In3GaSe3S, sheet by HSE -> a-axis lattice constant 3.930 Å, b-axis lattice constant 13.61 Å, vertical height h between the lowest and highest atoms 5.437 Å
ScHfZr6 (space group Amm2), titanium dopant on a hafnium site (Ti_Hf), 1/4 substitution by r²SCAN -> a-axis lattice constant 5.112 Å, b-axis lattice constant 6.489 Å, unit-cell parameter c 11.21 Å, mean dopant–neighbour distance over the 12 closest atoms 3.175 Å, change in average atomic volume -0.649 %
Ca2AgGa6Sn (space group P-4m2) by GGA-PBEsol -> a-axis lattice constant 4.322 Å, unit-cell parameter c 10.96 Å
Pd8SbP2 (space group C2/m), Ag substituting for Pd (site 3 of 3), 12.5% Ag by r²SCAN -> a-axis lattice constant 7.479 Å, b-axis lattice constant 10.91 Å, unit-cell parameter c 4.399 Å, mean dopant–neighbour distance over the 2 closest atoms 2.664 Å, change in average atomic volume 2.341 %
titanium trisulphide (space group P21/m) by r2SCAN+rVV10 -> a-axis lattice constant 4.995 Å, b-axis lattice constant 3.402 Å, unit-cell parameter c 8.819 Å; vs measured: a = 4.973, b = 3.405, c = 8.815 Å (powder XRD at room temperature, on the paper's own axes)
Cu3NbS2Te2 (space group Cmm2), selenium dopant on a sulfur site (Se_S), 1/8 substitution by r²SCAN -> a-axis lattice constant 7.981 Å, b-axis lattice constant 8.299 Å, unit-cell parameter c 5.707 Å, mean dopant–neighbour distance over the 4 closest atoms 2.461 Å, change in average atomic volume 0.615 %
Ta2Co (space group I4/mcm), Pb substituting for Co, 1 in 8 by r²SCAN -> a-axis lattice constant 6.206 Å, unit-cell parameter c 4.982 Å, mean dopant–neighbour distance over the 10 closest atoms 2.760 Å, change in average atomic volume 4.533 %
ordered Cd0.5Hg0.5Se0.5Te0.5 (space group P-4m2), arsenic dopant on a tellurium site (As_Te) (next to 4 Hg), 1/8 substitution by r²SCAN -> a-axis lattice constant 4.462 Å, unit-cell parameter c 12.74 Å, mean dopant–neighbour distance over the 4 closest atoms 2.574 Å, change in average atomic volume -1.580 %
Ag13In3 (space group Amm2), Si substituting for In (next to 11 Ag and 1 In), 1 in 6 by r²SCAN -> a-axis lattice constant 8.292 Å, b-axis lattice constant 8.312 Å, unit-cell parameter c 8.312 Å, mean dopant–neighbour distance over the 12 closest atoms 2.903 Å, change in average atomic volume -1.260 %
CrPt6Ga (space group P4/mmm), lead dopant on a gallium site (Pb_Ga), 1/4 substitution by r²SCAN -> a-axis lattice constant 3.928 Å, unit-cell parameter c 7.866 Å, mean dopant–neighbour distance over the 12 closest atoms 2.856 Å, change in average atomic volume 1.937 %
Sr2PtCuAl4 (space group Pm) by r²SCAN -> a-axis lattice constant 4.188 Å, b-axis lattice constant 7.286 Å, unit-cell parameter c 6.130 Å, calculated density 5.118 g cm⁻³, average distance from each atom to its closest neighbor 2.674 Å, mean bond length at the Sr site for 15-fold coordination 3.507 Å
Ti2MoPd (space group P4/mmm), manganese dopant on a molybdenum site (Mn_Mo), 1/8 substitution by r²SCAN -> a-axis lattice constant 3.152 Å, unit-cell parameter c 6.222 Å, mean dopant–neighbour distance over the 8 closest atoms 2.634 Å, change in average atomic volume -1.099 %